Simulation summary

## tungsten iridium oxide WIr<sub>3</sub>O<sub>8</sub> (P2/m)
rSCAN results
density of states within about 0.4 eV of the Fermi level: 0.486 states/eV per atom

## marcasite iron ditelluride (Pnnm)
PBE results
volume: 21.2 Å³ per atom
lab value: volume = 21.44 Å³/atom (diffraction)

## In2GaAl2P5 (R3m), (11-20) surface, 6.0 Å film
LDA results
computed band gap: 0.60 eV

## molybdenum vanadium sulfide MoVS<sub>4</sub> (Pmma), atomically thin sheet, 1 layer
PBE+D3(BJ) results
formation energy: -0.88 eV per atom